We ran CHGNet 0.3.0 (machine-learned potential) on C1 Ga1 O1 Y1 (R3̄m) (-1.5% [11̄00] uniaxial strain) and found that its energy relative to the unstrained cell is 1.240 meV/atom and its uniaxial stress, positive in tension is -2.028 GPa.
We ran EAM (force field) on Ag1 Pt1 W1 (P4/nmm) (biaxially strained by -2.4% in the (001) plane) (remark: without LO-TO splitting) and found that its highest zone-center phonon is 174 cm⁻¹.
When Re1 S2 Se4 Sn2 (P3m1) is calculated with r2SCAN+rVV10, the formation energy is -0.31 eV per atom.
We ran DFT (PBEsol) on Cs2 F6 Rb1 Sc1 (Fm3̄m) and found that its lowest optical phonon at the zone centre (negative if imaginary) is -56.18 cm⁻¹, its mean electronic relative permittivity is 2.324, its long-wavelength refractive index (mean over directions) is 1.524 and its birefringence (extraordinary less ordinary index) is 0.000.
When Ag1 Li1 O2 (C2/c) is calculated with DFT (r2SCAN) (remark: without LO-TO splitting), the highest zone-center phonon is 587 cm⁻¹.
When Cr1 Fe4 Pd1 (F4̄3m) is calculated with AM05, the density of states within about 0.4 eV of the Fermi level is 1.812 states/eV per atom, the spin polarisation near the Fermi level is 12.76 % and the largest spin moment on one atom is 2.126 μB.
When SrPb2S3 (P-3m1) is calculated with TASK, the theoretical band gap is 2.34 eV.
When Ga1 Nb1 Pt1 (F4̄3m) is calculated with DFT (r2SCAN), the lowest optical phonon at the zone centre (negative if imaginary) is 188.8 cm⁻¹, the mean lattice thermal conductivity at 300 K is 26.44 W/(m K) and the mean lattice thermal conductivity at 300 K with a single isotope of each element is 27.05 W/(m K).
We ran HISS+SOC on Sc4InN5 (I4/m) and found that its theoretical smallest direct gap is 3.038 eV and its hole mass (harmonic mean over directions) is 0.464 m_e.
When Ti2Nb2CN3 (Amm2) is calculated with HISS, the density of states within about 0.2 eV of the Fermi level is 0.355 states/eV per atom.
When GaAl2BP4 (P3m1) is calculated with PET-OMAD-S (machine-learned potential) (remark: without LO-TO splitting), the highest zone-center phonon is 690 cm⁻¹.
When Hf1 O8 Pb1 Zr2 (I4̄2m) is calculated with DFT (r2SCAN), the formation energy is -3.02 eV per atom.
When Mg2Si (Fm-3m) (+2% biaxial strain in the (111) plane) is calculated with sX-LDA (remark: doubtful: the gap is so narrow that the bands may be crossed or inverted), the theoretical smallest direct gap is 1.668 eV. Experiment gives unstrained Mg2Si (Fm-3m) a smallest direct gap of 2.17 eV (roughly, at 77 K, by reflectivity).
We ran DFT (PBEsol) on Cs2MgBrClI2 (Immm) and found that its volume is 37.4 Å³ per atom.
When TiRuAl2 (F-43m) is calculated with DFT (PBEsol), the bulk modulus is 172 GPa.
We ran HSE12 on CaAu4P2 (R-3m) and found that its volume is 19.0 Å³ per atom.